Simulation summary

- (112̄0) GaNiTlF₆ surface (space group P312), 10.4 Å thick: DFT (r2SCAN) highest spin moment of any atom 1.756 μB
- Bi₂NiF₈ (space group C2/m), 2D sheet, 2-layer slab: rVV10 (remark: not the ground state) highest spin moment of any atom 1.685 μB
- nickel phosphorus triselenide (space group R3̄): OFR2 (remark: not the ground state) highest spin moment of any atom 1.264 μB
- (010) ErSeO₃Cl surface (space group Pnma), 6.9 Å thick: HSEsol highest spin moment of any atom 2.955 μB
- Na₂HSI (space group P2₁/m), Cl-for-S substitution (Cl_S), 1/8 substitution: r2SCAN+D3(BJ)-ATM (remark: doubtful: differences from other cells or methods may come from unequal k-meshes, smearings or other settings) highest spin moment of any atom 0.607 μB
- (112̄0) FeSrO₆I surface (space group P312), 7.8 Å thick: DFT (PBEsol) (remark: not the ground state; doubtful: the cell isn't fully relaxed) highest spin moment of any atom 2.281 μB
- WNiSrRaO₆ (space group F4̄3m): DFT (r2SCAN) (remark: not the ground state) highest spin moment of any atom 1.715 μB
- IrCa₄O₆ (space group R3̄c): DFT-LDA highest spin moment of any atom 0.426 μB [measured: ordered moment = 0.42 μB (for Ir, taking the moments' arrangement from a calculation, at 4 K, by neutron diffraction, on a powder)]
- magnesium orthosilicate (space group Cmc2₁), W-for-Si substitution (W_Si), 1/10 substitution: DFT (r2SCAN) (remark: doubtful: two programs disagree under PBEsol) highest spin moment of any atom 0.956 μB
- Ti₂CrTe₄, (110)-cut slab, ~7 Å thick, indexed on the ordered crystal's axes, outermost Te replaced by S: DFT (r2SCAN) highest spin moment of any atom 3.674 μB
- wolframite-type nickel molybdate: SCAN+rVV10 (remark: not the ground state) highest spin moment of any atom 1.651 μB [measured: NiMoO4 (C2/m): ordered moment = 1.45 μB (for Ni, 1.5 K, neutron powder diffraction)]
- NiTi2O5 (space group Cmcm), (001) surface, 4.9 Å film: EV93 highest spin moment of any atom 1.596 μB
- Be₂SrPAs (space group I4mm), neutral Be-site vacancy (V_Be), 25-atom simulation cell: PBEsol+D3(BJ) highest spin moment of any atom 0.000 μB
- scheelite gadolinium vanadate: hybrid DFT (HSE06) highest spin moment of any atom 6.845 μB
- Np2Se5 (space group P42/nmc): TASK (remark: doubtful: the k-mesh, or the interpolation on it, may be too coarse) highest spin moment of any atom 3.687 μB
- NiMg₄O₅ (space group C2/m): vdW-DF-cx highest spin moment of any atom 1.536 μB
- (100) VRb₂Cl₃F surface (space group Immm), 10.5 Å thick: DFT (r2SCAN) (remark: not the ground state) highest spin moment of any atom 2.391 μB
- Gd2O2Te (space group I4/mmm): EV93 highest spin moment of any atom 6.749 μB
- GdTl9Te6 (space group I4/m): hybrid DFT (HSE06) highest spin moment of any atom 6.895 μB
- Fe2CoNi (space group R3m), (11-20) surface, 7.4 Å film: DFT (PBEsol) highest spin moment of any atom 2.938 μB
- BaVS3 (space group Cmc21), (010) surface, 5.7 Å film: DFT (r2SCAN) (remark: doubtful: this method may have relaxed the cell to another structure than the given one) highest spin moment of any atom 0.988 μB
- Ba2NiF6 (space group P-3m1): DFT (r2SCAN) highest spin moment of any atom 1.745 μB [measured: Ba2NiF6 (tetragonal, I4/mmm): ordered moment = 1.9 μB (for Ni, 4.2 K)]
- Pt₃NiCaO₈ (space group R3̄m): r2SCAN+rVV10 highest spin moment of any atom 1.700 μB
- (100) VCs₂F₄ surface (space group I4/mmm), 8.5 Å thick: DFT (PBEsol) (remark: not the ground state) highest spin moment of any atom 2.322 μB
- manganese(II) fluorosulfate (space group P3̄), 2D sheet, 1L: LDA+U highest spin moment of any atom 4.643 μB, harmonic mean of the directional hole effective masses 1.868 mₑ
- VZrHfS₆ (space group P312), 2D sheet, 1L: HSE06+D3(BJ) highest spin moment of any atom 1.063 μB
- AgRuF₆ (space group R3̄): PBEsol+SOC highest spin moment of any atom 1.961 μB, largest orbital moment magnitude on any atom 0.028 μB
- NaHSe (space group Ama2), As substituting for Se, 1 in 16: hybrid DFT (HSE06) (remark: doubtful: the result may have an error that comes from the set-up or the analysis) highest spin moment of any atom 0.095 μB
- (112̄0) V₂BaF₆ surface (space group P3̄1m), 8.3 Å thick: DFT (PBEsol) (remark: not the ground state) highest spin moment of any atom 2.336 μB
- (100) GaNi₂AgF₈ surface (space group Cmmm), 10.0 Å thick: DFT (PBEsol) highest spin moment of any atom 1.659 μB
- MnPbTeO6 (space group P312), (11-20) surface, 5.1 Å film: HISS (remark: not the ground state; doubtful: the result may have an error that comes from the set-up or the analysis) highest spin moment of any atom 2.577 μB
- (0001) Mn₂MgF₆ surface (space group R3̄), 10.1 Å thick: r2SCAN+rVV10 highest spin moment of any atom 4.415 μB